GGA-PBE gives KLiTa2O6 (Cmmm) an atomic volume of 12.7 Å3/atom.
rev-vdW-DF2 gives ordered HfSe1.2Te0.8 (P3m1) an atomic volume of 26.8 Å3/atom.
GGA-PBE predicts that ordered Ge0.9Si0.1 (R3m) (-0.5% biaxial strain in the (0001) plane) has an atomic volume of 23.5 Å3/atom.
In the lab, Sb (R-3m) shows a volume of 29.99 Å³/atom (78 K, diffraction). PET-MAD-S 1.6 (machine-learned potential) gives rhombohedral Sb (R-3m) an atomic volume of 31.7 Å3/atom.
Measurements on NbN (hexagonal epsilon, P63/mmc) find a Young's modulus of 510 GPa (ceramic, 300 K, ultrasonic measurements). Measurements on NbN (phase not stated) find a shear modulus of 156 GPa (isotropic average). GGA-PBE gives NbN (I4_1md) a G_VRH of 232.8 GPa, an E_VRH of 559.9 GPa, an elastic stiffness constant C11 of 687.5 GPa, an elastic stiffness constant C12 of 143.1 GPa and an elastic stiffness constant C13 of 139.4 GPa.
GGA-PBEsol gives Hf4Zr3N7 (R-3m) (+1% uniaxial strain along [0001]) a N(E) within ~0.4 eV of E_F of 0.301 states/eV per atom, an energy relative to the unstrained structure of 1.205 meV/atom and a σ_uniaxial (tensile > 0) of 3.400 GPa.
HSEsol gives delafossite CuInO2 (R-3m) (+2.25% biaxial strain in the (11-20) plane) a calculated energy band gap of 1.42 eV.
r²SCAN gives P2TeO8 (C2/m) an average electron effective mass of 0.71 m₀.
PBE+U gives Sr4Cr6SO16 (C2) a lattice constant a of 13.52 Å, a b lattice parameter of 10.22 Å, a c-axis length of 9.602 Å and a conventional unit cell angle β of 134.6 °.
Measurements on BaGe2P2 (P42mc) find a density of 4.6 g/cm³ (single crystal, measured density). GGA-PBEsol predicts that BaGe2P2 (I4/mmm) has a mass density of 4.957 g/cm³, a ⟨d_NN⟩ of 2.706 Å, a lattice constant a of 4.675 Å, a c-axis length of 10.56 Å and a ⟨d_NN⟩ (Ge site, 4-fold coordination) of 2.501 Å.
GGA-PBE gives a sheet of AlP (remark: without LO-TO splitting) a highest-frequency Γ mode without LO–TO splitting of 524 1/cm.
r²SCAN gives In8TeSSe6 (Cm) (-1.6% biaxial strain in the (100) plane) a calculated energy band gap of 1.15 eV.